First-principles data

| formula | symmetry | case | expt. | functional | remark | result |
|---|---|---|---|---|---|---|
| delafossite CuGaO2 | R-3m | gap: HSE06, wavelength: 290, thickness: 500 | - | an independent-particle absorption spectrum (r2SCAN+rVV10, shifted to HSE06's gap) | - | computed height of the onset of absorption above the band gap 1.93 eV; refractive index at 290 nm 2.82; birefringence at 290 nm 0.867 |
| CaPPd3 | Pm-3m | - | - | DFT (PBEsol) | - | density 7.01 g/cm³; states at Fermi level 0.46 per eV per atom |
| CdHSbSr | P3m1 | - | - | DFT (r2SCAN) | - | electronic permittivity by r2SCAN 9.71 |
| LaRh3B2 | P6/mmm | - | - | DFT (r2SCAN) | - | root-mean-square Fermi velocity 5.26 10⁵ m/s |
| Heusler YAu2In | Fm-3m | - | - | DFT (r2SCAN) | - | width of the hyperbolic range of photon energy 0.00 eV; chroma C* 20; lightness L* 89; redness a* -4; yellowness b* 19; least plasma energy over polarisations 6.39 eV |
| Sr3Ta2O8 | Pm | - | - | DFT (r2SCAN) | - | net magnetic moment 0.0 μB/atom |
| HgRb2Se4Sn | I-42m | - | - | DFT (r2SCAN) | - | net magnetic moment 0.0 μB/atom |
| Bi2NaS4Tl | P2/m | - | - | r2SCAN+rVV10, averaged at 300 K | - | mean hole mass 0.16 mₑ |
| K2NiF6 | Fm-3m | - | - | DFT (r2SCAN) | - | volume 14 Å³/atom |
| AlAsIn2Te3 | Pm | - | - | hybrid DFT (HSE06) | - | volume 33 Å³/atom |
| Cs2Hf2O5 | C2/m | - | - | r2SCAN+rVV10 | - | volume 20 Å³/atom |
| H2HfNbRh | I4mm | - | - | a learned potential, which relaxed it where DFT didn't | - | volume, as a learned potential alone relaxes it 11.37 Å³ per atom; formation energy, as a learned potential alone relaxes it -0.457 eV per atom; energy above rivals, as a learned potential alone relaxes it 76 meV per atom |
| BaTe2Tl2 | P-3m1 | - | - | r2SCAN+rVV10 | - | density 6.64 g/cm³; cohesive energy 3.39 eV/atom |
| ThRu2Si2 | I4/mmm | - | - | DFT (r2SCAN) | - | lowest plasma frequency of any direction 3.59 eV; highest plasma frequency of any direction 5.92 eV; root-mean-square Fermi velocity 5.51 10⁵ m/s; resistivity times mean free path 14.3 10⁻¹⁶ Ω m²; resistivity times mean free path, along the best axis 9.0 10⁻¹⁶ Ω m²; resistivity times mean free path, along the worst axis 20.2 10⁻¹⁶ Ω m² |
| CsPbRh3S2 | R-3m | - | - | DFT (PBEsol) | - | formation energy -0.4 eV/atom |
| Sc2ZrAlC2 | P63/mmc | - | - | DFT (PBEsol) | - | computed band gap 0.0 eV |
| Na2O2 | P-62m | - | highest zone-centre phonon = 794 cm⁻¹ (powder, Raman) | hybrid DFT (HSE06) | without LO-TO splitting | highest zone-center phonon frequency 919 cm-1 |
| Ba3Si4 | Immm | - | - | r2SCAN+rVV10, from the Fermi surface | - | mean plasma frequency 2.76 eV |
| LaO6Ra2Ta | C2/m | - | - | DFT (r2SCAN) | - | volume 17 Å³/atom |
| S2SbTl | C2/c | - | - | DFT (r2SCAN) | - | electron mass in the lightest direction 0.24 mₑ; electron mass in the heaviest direction 1.71 mₑ; density-of-states mass of the electrons 1.14 mₑ; electrons' distance to the next band at their edge 1.55 eV; electrons' least distance to the next band, among the states near their edge 0.29 eV; hole mass in the lightest direction 0.29 mₑ |
| otavite (CdCO3) | R-3c | - | linear thermal expansion coefficient = 18.98 10⁻⁶/K (calcite type, along c, 298 K) | PBEsol, quasi-harmonic to first order | - | mean linear thermal expansion at 300 K by PBEsol 8.3 10⁻⁶/K; mean linear thermal expansion from 300 to 1000 K by PBEsol 9.5 10⁻⁶/K; mean Grüneisen parameter at 300 K by PBEsol 0.98; thermal pressure coefficient at 300 K by PBEsol 2.30 MPa/K |
| CeCo4B4-type B4Rh4Y | - | - | - | DFT (r2SCAN) | - | formation energy -0.6 eV/atom |
| Te5Y | Cmcm | - | - | r2SCAN+rVV10 | - | spin polarisation of the current, negative for the minority spin 0.0 %; root-mean-square Fermi velocity 10.53 10⁵ m/s; lowest plasma frequency of any direction 0.33 eV; resistivity times mean free path 18.3 10⁻¹⁶ Ω m²; resistivity times mean free path, along the best axis 11.6 10⁻¹⁶ Ω m²; highest plasma frequency of any direction 7.15 eV |
| LiPt2Ta | I4/mmm | - | - | DFT (r2SCAN) | - | phonon-limited resistivity at 300 K 19 μΩ cm |